First-principles data

| Compound | Space group | Case | Theory | Remark | Result | experiment |
|---|---|---|---|---|---|---|
| ScCdAg₂ | P4mm, No. 99 | - | GGA-PBEsol | without LO-TO splitting | highest-frequency Γ mode without LO–TO splitting 189 cm^-1 | - |
| VFeSb | P6₃/mmc, No. 194 | uniaxially strained by +3% along [1-100], zero transverse strain | MS-PBEl | - | near-Fermi-level density of states (DOS, window half-width ≈ 0.2 eV) 0.702 states/eV per atom | - |
| HfSnO4 | Cmmm | at 6 GPa | r²SCAN | - | volume per atom 12 A^3/atom | - |
| ordered Ge₀.₄Si₀.₆ | P6₃/mmc, No. 194 | - | GGA-PBEsol | - | theoretical density 4.273 g/cm^3; mean NN distance 2.503 Å; length of lattice vector a 3.624 Å; c lattice constant 15.68 Å; ⟨dNN⟩ (Ge site, 8-fold coordination) 2.759 Å | - |
| Ga₇P₅As₂ | R3m, No. 160 | - | GW (G₀W₀@r²SCAN) | - | calculated minimum direct energy gap 2.042 eV | - |
| Ag₇Cu | Fm-3m, No. 225 | - | LAK | doubtful: it includes the strain energy of another functional's geometry | ΔHf 0.1 eV/atom | - |
| MoMnAl | I4mm, No. 107 | - | HISS | - | near-Fermi-level density of states (DOS, window half-width ≈ 0.2 eV) 0.284 states/eV per atom; ⟨vF⟩ 4.092 10⁵ m/s; G_VRH 136.8 GPa; Hill-averaged Young's modulus 337.9 GPa; second-order elastic constant C11 400.5 GPa; second-order elastic constant C12 106.2 GPa | - |
| monoclinic silicon arsenide | - | under 3 GPa pressure | r²SCAN+D3(BJ)+SOC | - | calculated bandgap energy 0.8 eV | SiAs (C2/m) at ambient pressure: band gap = 1.45 eV (powder, diffuse reflectance) |
| SnGe3C2 | P3m1 | - | PET-OMAD-S (machine-learned potential) | - | lowest optical-branch frequency at the BZ center (negative for an imaginary mode) 75.54 cm^-1 | - |
| magnesium metaphosphate | P-31m, No. 162 | - | r²SCAN+D3(BJ)-ATM | - | CBM effective mass 0.46 mₑ | - |
| In₅GaN₅As | P3m1, No. 156 | - | MACE-MPA-0 (machine-learned potential) | - | G_VRH 31.48 GPa; Hill-averaged Young's modulus 85.17 GPa; second-order elastic constant C11 136.6 GPa; second-order elastic constant C12 60.97 GPa; second-order elastic constant C13 77.01 GPa; second-order elastic constant C33 178.3 GPa | - |
| Ta₄SbC₂As | P-6m2, No. 187 | - | HSE | - | calculated bandgap energy 0.0 eV | - |
| Sc₃RuRh₂Ga₃ | P-62m, No. 189 | - | PET-OMAD-S (machine-learned potential) | - | volume per atom 16 A^3/atom | - |
| PtAg₃ | Pm-3m, No. 221 | under 8 GPa pressure | HSE | - | calculated bandgap energy 0.0 eV | - |
| AlB2-type manganese diboride | - | -0.75% strain applied along the [1-100] axis | HSE | - | magnetic moment per atom 0.0 μB per atom | unstrained MnB2 (AlB2 type, P6/mmm): saturation moment per atom = 0.0833 μB (bulk magnetic measurements) |
| GaAl4N2As3 | R3m | -0.75% biaxial strain in the (0001) plane | DFT-LDA | - | volume per atom 17 A^3/atom | - |
| Ag₂HgGeSe₄ | I-4, No. 82 | - | MACE-MPA-0 (machine-learned potential) | - | ΔHf -0.2 eV/atom | - |
| SrPt₃Cu₂ | P6/mmm, No. 191 | - | LAK | - | ΔHf -0.6 eV/atom | - |
| YCuBC | P4/nmm, No. 129 | - | r²SCAN+SOC | - | ΔHf -0.5 eV/atom | - |
| HgSb2 | I4122 | - | GGA-PBEsol | - | volume per atom 31 A^3/atom | - |
| InYAl | P6₃/mmc, No. 194 | - | GGA-PBEsol | - | near-Fermi-level density of states (DOS, window half-width ≈ 0.2 eV) 0.420 states/eV per atom | - |
| K₂PdSe₂ | Immm, No. 71 | - | GGA-PBEsol | without LO-TO splitting | highest-frequency Γ mode without LO–TO splitting 236 cm^-1 | - |
| Ru2CoAl4 | R-3m | -2% uniaxial strain along [11-20] | r²SCAN | - | lowest optical-branch frequency at the BZ center (negative for an imaginary mode) 110.3 cm^-1 | - |
| Ag₂Au₄In | Cm, No. 8 | - | PET-OMAD-S (machine-learned potential) | - | volume per atom 17 A^3/atom | - |
| Co₄NiPtGa₆ | I4/mmm, No. 139 | under 5 GPa pressure | HSE | - | calculated bandgap energy 0.0 eV | - |
| MnIn | P4/mmm, No. 123 | - | HSE | - | volume per atom 20 A^3/atom | - |
| Zn2Cd3SSe4 | Imm2 | - | PET-MAD-S 1.6 (machine-learned potential) | - | bulk modulus K 55 GPa | - |
| Ga₂SSe₂ | Imm2, No. 44 | - | PBEsol+D4 | - | ΔHf -0.6 eV/atom | - |
| MgCd4O5 | I4/m | +2% biaxial strain in the (100) plane, other dimensions held | SevenNet-0 (machine-learned potential) | - | E(ε) − E(0) 9.083 meV atom⁻¹; half-trace of the in-plane stress tensor (compression negative) 5.342 GPa | - |
| SrHgC2O6 | R-3 | - | vdW-DF | doubtful: it includes the strain energy of another functional's geometry | ΔHf -1.7 eV/atom | - |
| Au₂Al₃ | P-3m1, No. 164 | - | r²SCAN | - | near-Fermi-level density of states (DOS, window half-width ≈ 0.2 eV) 0.258 states/eV per atom | - |
| Hg₂Cd₂Se₃Te | P-4m2, No. 115 | - | Stillinger-Weber (force field) | - | bulk modulus K 49 GPa | - |